r2SCAN predicts that MnFe4Si3 (Amm2, No. 38) (remark: the magnetic order is undecided) has a largest atomic moment of 3.17 μB, a magnetisation of 1.32 T, a size of the spin polarisation at Fermi level of 54 % and a lead of parallel spins over the best other order of 1 meV per magnetic atom. Experimentally, MnFe4Si3 (alloy, P63/mcm) has a saturation moment per atom of 0.9523 μB (20 K, vibrating-sample magnetometry). the RPA on the volume (on r2SCAN's orbitals) predicts that Mg2Al2S5 (P-3m1) has a volume by the RPA of 20.03 Å³ per atom. r2SCAN gives ScMn6AlGe5 (P-6m2, No. 187) a largest atomic moment of 2.46 μB, a magnetisation of 0.82 T, a size of the spin polarisation at Fermi level of 51 % and a lead of parallel spins over the best other order of 6 meV per magnetic atom. r2SCAN predicts that BaCu5As3 (Cmcm, No. 63) has a shear modulus of 38 GPa and a Young's modulus of 100 GPa. HSE06 gives MgZr4O9 (C2/m, No. 12) a calculated least direct gap of 5.37 eV. r2SCAN+U+rVV10 gives Cu6MoO8 (R-3, No. 148) a shear modulus of 38 GPa and a Young's modulus of 106 GPa. r2SCAN+rVV10 predicts that the (102) surface of RuSi4P4 (P1) (remark: may be polar) has a surface energy of 1.68 J/m². r2SCAN predicts that a CaNi3Zn2(041) slab (Cmmm, No. 65) (spin-unpolarized) has a surface energy of 1.50 J/m².